Simulation summary

We ran LDA on substitutional lead on the indium site (Pb(In)) (site 2 of 2) in defect chalcopyrite In2ZnSe4 (biaxial ε∥ = -1% on (001), doping level 1/10) and found that its theoretical max. energy gap near EF is 0.610 eV and its theoretical gap between the highest occupied and lowest unoccupied levels is 0.000 eV. As measured, undoped In2ZnSe4 (defect chalcopyrite, I-4) has a band gap of 1.82 eV (298 K). We ran GGA-PBEsol on N substituting for O (site 3 of 5) in TiO2 in C2 (1 in 16) and found that its theoretical max. energy gap near EF is 2.192 eV and its theoretical gap between the highest occupied and lowest unoccupied levels is 0.429 eV. In the lab, TiO2 (TiO2(B)) shows a band gap of 3.0 eV (n-type). We ran r²SCAN on Sn2CdMgO6 in No. 146 and found that its theoretical max. energy gap near EF is 2.444 eV and its theoretical gap between the highest occupied and lowest unoccupied levels is 2.444 eV. We ran optB88-vdW on SnSiC2 in No. 156 and found that its theoretical max. energy gap near EF is 1.736 eV and its theoretical gap between the highest occupied and lowest unoccupied levels is 1.736 eV. We ran vdW-DF2 on substitutional phosphorus on the sulfur site (P(S)) (next to 1 Cd and 3 Mg) in CdMgS2 in No. 156 (substituted fraction x = 1/18) and found that its theoretical max. energy gap near EF is 1.378 eV and its theoretical gap between the highest occupied and lowest unoccupied levels is 0.363 eV. We ran HSE06@PBE on substitutional gallium on the aluminum site (Ga(Al)) (5-fold site) in Al2O3 in No. 160 (substituted fraction x = 1/14) and found that its theoretical max. energy gap near EF is 5.769 eV and its theoretical gap between the highest occupied and lowest unoccupied levels is 5.769 eV. As measured, undoped Al2O3 (phase not stated) has a band gap of 9.0 eV (approximate). When a neutral O vacancy (next to 3 Cd and 1 Zn) in CdZnO2 in R3m (28-atom cell) is calculated with GGA-PBEsol, the theoretical max. energy gap near EF is 1.265 eV and the theoretical gap between the highest occupied and lowest unoccupied levels is 1.265 eV. We ran HSE06@PBE on a neutral N vacancy (2-fold site) in Na2LiN3O6 in Cm (24-atom cell) (remark: doubtful) and found that its theoretical max. energy gap near EF is 2.659 eV. We ran HSE06@PBE on neutral interstitial oxygen (O(i)) in α-Bi2SeO5 (32 atoms per supercell) and found that its theoretical max. energy gap near EF is 4.066 eV and its theoretical gap between the highest occupied and lowest unoccupied levels is 4.066 eV. We ran PBE0@PBE on WMoTe4 in Pmma (remark: doubtful: the step to a band edge, which was taken from another method's bands, may not hold here) and found that its theoretical max. energy gap near EF is 1.792 eV and its theoretical gap between the highest occupied and lowest unoccupied levels is 1.792 eV. We ran r²SCAN0+D4 on B1 CaS and found that its theoretical max. energy gap near EF is 4.316 eV and its theoretical gap between the highest occupied and lowest unoccupied levels is 4.316 eV. When it is measured, the band gap is 4.43 eV (NaCl type, single crystal, 2 K, indirect, X conduction band to Gamma valence band). We ran revTPSS on substitutional magnesium on the scandium site (Mg(Sc)) (4-fold site) in AlGaSc2O6 in No. 8 (x_Mg = 25%) and found that its theoretical max. energy gap near EF is 2.718 eV and its theoretical gap between the highest occupied and lowest unoccupied levels is 0.275 eV. When substitutional arsenic on the sulfur site (As(S)) (site 2 of 2) in ZrHfCa2S6 in No. 146 (substituted fraction x = 1/18) is calculated with PBE0@PBE (remark: doubtful), the theoretical max. energy gap near EF is 1.696 eV. We ran LDA on B3N2P in Cm and found that its theoretical max. energy gap near EF is 1.164 eV and its theoretical gap between the highest occupied and lowest unoccupied levels is 1.164 eV. We ran mBJ on substitutional oxygen on the nitrogen site (O(N)) (site 2 of 3) in AlSc4N5 in No. 71 (x_O = 20%) and found that its theoretical max. energy gap near EF is 1.519 eV and its theoretical gap between the highest occupied and lowest unoccupied levels is 0.000 eV. We ran GGA-PBEsol on substitutional vanadium on the titanium site (site 2 of 2) in Ti2ZrHfO8 in No. 44 (substituted fraction x = 1/6) and found that its theoretical max. energy gap near EF is 1.585 eV and its theoretical gap between the highest occupied and lowest unoccupied levels is 0.000 eV. When PtCs2C2 in No. 164 is calculated with HSE06@PBE, the theoretical max. energy gap near EF is 2.111 eV and the theoretical gap between the highest occupied and lowest unoccupied levels is 2.111 eV. When a neutral sodium monovacancy (V(Na)) (site 2 of 4) in CuAuNa6O4 in No. 65 (48 atoms per supercell) is calculated with RPBE, the theoretical max. energy gap near EF is 1.661 eV and the theoretical gap between the highest occupied and lowest unoccupied levels is 0.000 eV. We ran HSE06@PBE on a neutral O interstitial in Al3NO3 in R-3m (28-atom cell) and found that its theoretical max. energy gap near EF is 4.135 eV and its theoretical gap between the highest occupied and lowest unoccupied levels is 4.135 eV. When a neutral Al vacancy (site 1 of 3) in InAl3N4 in P3m1 (32-atom cell) is calculated with HSE (remark: doubtful), the theoretical max. energy gap near EF is 0.817 eV and the cell spin magnetic moment is 2.999 Bohr magnetons. We ran GGA-PBEsol on TaNbO5 in Pm (under +2.4% of biaxial strain in the (001) plane (on the ordered crystal's own axes)) and found that its theoretical max. energy gap near EF is 1.458 eV and its theoretical gap between the highest occupied and lowest unoccupied levels is 1.458 eV. We ran HSE on substitutional vanadium on the molybdenum site in MoWSe4 in No. 12 (substituted fraction x = 1/4) and found that its theoretical max. energy gap near EF is 0.742 eV and its theoretical gap between the highest occupied and lowest unoccupied levels is 0.000 eV. Measurements on Mo0.5W0.5Se2 (monolayer, P63/mmc) find an optical gap of 1.57 eV (monolayer, 300 K, photoluminescence). We ran r²SCAN+rVV10 on Cd substituting for In in wurtzite InP in P63mc (1 in 18) and found that its theoretical max. energy gap near EF is 1.048 eV and its theoretical gap between the highest occupied and lowest unoccupied levels is 0.000 eV. Experiment gives InP (P63mc) a band gap of 1.42 eV (nanostructure, 300 K, photoluminescence). We ran r²SCAN on ScAlIn2O6 in R3 and found that its theoretical max. energy gap near EF is 3.389 eV and its theoretical gap between the highest occupied and lowest unoccupied levels is 3.389 eV. When a neutral oxygen monovacancy (V(O)) in MnO in No. 166 (28 atoms per supercell) is calculated with GGA-PBE, the theoretical max. energy gap near EF is 0.591 eV and the theoretical gap between the highest occupied and lowest unoccupied levels is 0.591 eV. Measurements on undoped MnO (Fm-3m) find a band gap of 3.7 eV. When Al2PAs in No. 156 is calculated with HSE06@PBE, the theoretical max. energy gap near EF is 2.391 eV and the theoretical gap between the highest occupied and lowest unoccupied levels is 2.391 eV. When a neutral mercury-on-tellurium antisite (Hg(Te)) (next to 3 Hg and 1 Zn) in ZnHgCdTe3 in No. 156 (biaxially strained by -2.4% in the (0001) plane (ordered-cell indices), supercell of 24 atoms) is calculated with PBE+D3(BJ), the theoretical max. energy gap near EF is 0.470 eV and the theoretical gap between the highest occupied and lowest unoccupied levels is 0.470 eV. We ran WC on Mg3SSeTe in No. 156 and found that its theoretical max. energy gap near EF is 1.401 eV and its theoretical gap between the highest occupied and lowest unoccupied levels is 1.401 eV. We ran LDA on xenotime YPO4 and found that its theoretical max. energy gap near EF is 5.616 eV and its theoretical gap between the highest occupied and lowest unoccupied levels is 5.616 eV. In experiments on it, the band gap is 8.1 eV. When a neutral oxygen monovacancy (V(O)) (3-fold site) in Ga3PO7 in No. 160 (33 atoms per supercell) is calculated with r²SCAN, the theoretical max. energy gap near EF is 3.352 eV and the theoretical gap between the highest occupied and lowest unoccupied levels is 3.352 eV. We ran r²SCAN on MoW2S5Te in No. 8 and found that its theoretical max. energy gap near EF is 1.123 eV and its theoretical gap between the highest occupied and lowest unoccupied levels is 1.123 eV. When a neutral selenium-on-tellurium antisite (Se(Te)) (site 2 of 4) in SnGe4SeTe4 in No. 8 (30 atoms per supercell) is calculated with LDA (remark: doubtful: the k-points may have missed a band edge, or a crossing of bands), the theoretical max. energy gap near EF is 0.479 eV and the theoretical gap between the highest occupied and lowest unoccupied levels is 0.479 eV.